C10H9ClN2O (space group No. 2) / HSE06+D3 / atomic volume: 10.0 Å^3/atom; vs experiment: volume = 10.47 Å³/atom (294 K, diffraction)